## ZrN (zirconium nitride) in P-62m, no. 189
HSE12s results
computed bandgap energy: 0.0 eV
experiment: ZrN (Fm-3m): band gap = 0 eV (a metal, no gap)

## ordered In0.5Ga0.5Se in P4/mmm, no. 123
LDA results
remark: doubtful: it includes the strain energy of another functional's geometry
ΔEf: -0.4 eV per atom

## Cs2SnBr4I2 in I4/mmm, no. 139, at the lattice parameters of Cs2SnCl4I2
HSEsol results
computed bandgap energy: 1.3 eV
experiment: Cs2SnBr4I2 (alloy, Fm-3m): band gap = 1.63 eV (film, from diffuse reflectance spectra)

## C14H14N4O6 in P-1, no. 2
HSE06+D3(BJ) results
computed bandgap energy: 3.5 eV

## YInC3N6 in Cm, no. 8
PET-OMAD-S (machine-learned potential) results
ΔEf: -0.4 eV per atom

## chalcopyrite CuAlSe2 in I-42d
r²SCAN results
ΔEf: -0.8 eV per atom

## BiFe2AlO6 in P4/mmm, no. 123
GGA-PBEsol results
net magnetization: 0.5 Bohr magnetons per atom

## WSb2 in Pnnm, no. 58
r²SCAN results
V/N: 23 Å3/atom

## V2Al5Fe in Cmmm
GGA-PBEsol results
net magnetization: 0.5 Bohr magnetons per atom

## Na2BePbP2 in P3m1, no. 156
GGA-PBEsol results
remark: doubtful
static εr: 16

## BaAl2NbO6 in I-42m, no. 121, pressurized to 6 GPa
CHGNet 0.3.0 (machine-learned potential) results
V/N: 11 Å3/atom

## PbZnOTe in P6_3mc, no. 186
GGA-PBEsol results
lowest zone-center optical phonon frequency (negative if imaginary): 31.98 cm-1
one-third of the trace of the high-frequency dielectric tensor: 10.45
static refractive index n(0) averaged over directions: 3.232

## WMoRuNi in Pmm2, no. 25
r²SCAN results
DOS within ~0.2 eV of EF: 0.922 states/eV per atom
mean magnitude of the group velocity on the Fermi surface: 3.545 10⁵ m/s

## PbCdSe2 in P3m1, no. 156, pressurized to 2 GPa
CAM-B3LYP results
computed bandgap energy: 3.7 eV

## NiPt in Amm2, no. 38, +1% uniaxial strain parallel to [001]
MS2 results
DOS within ~0.2 eV of EF: 0.596 states/eV per atom
near-EF spin polarization: -39.81 %
highest spin moment of any atom: 1.116 μ_B
experiment: unstrained Ni0.5Pt0.5 (alloy, Fm-3m): ordered moment = 0.28 μB (for Ni, magnetic diffuse neutron scattering)

## NaBiS2 in R-3m, started as R-3m
HSE results
computed bandgap energy: 2.1 eV
experiment: NaBiS2 (alloy, Fm-3m): band gap = 1.4 eV (nanostructure, optical absorption)

## ordered In0.5Al0.5Te in Cm, no. 8, +1.5% uniaxial strain parallel to [100]
optB86b-vdW results
computed minimum direct band gap: 0.602 eV

## LaYLu2O6 in P4/mmm
mBEEF results
ΔEf: -3.2 eV per atom

## Sc2IrCo in P4/mmm, no. 123
GGA-PBEsol results
DOS within ~0.2 eV of EF: 0.375 states/eV per atom
mean magnitude of the group velocity on the Fermi surface: 4.843 10⁵ m/s
near-EF spin polarization: 38.30 %
highest spin moment of any atom: 0.415 μ_B
μ_orb of the most magnetic element: 0.012 μ_B

## AlNbO4 (aluminum niobate) in P2/c, no. 13
evGW@r2SCAN results
computed minimum direct band gap: 5.820 eV

## chalcopyrite magnesium silicon arsenide
GGA-PBEsol results
onset of the high-absorption region (α ≥ 10/μm): 2.153 eV
reflectance at 589 nm: 40.42 %
real part of the complex refractive index at 589 nm: 4.464
extinction coefficient k at 589 nm: 0.338
real part of the complex refractive index at 193 nm: 1.267
extinction coefficient k at 193 nm: 2.510

## Nb3Au in Pm-3n, no. 223
MN15-L results
computed bandgap energy: 0.0 eV
experiment: band gap = 0 eV (A15, a metal, no gap)

## Pt4CuAl3 in P2/m, on the lattice of Ag4CuAl3
HSE03 results
DOS within ~0.2 eV of EF: 0.245 states/eV per atom

## V2Cr3 in I4/mmm, no. 139
RPA@r2SCAN results
ΔEf: -0.1 eV per atom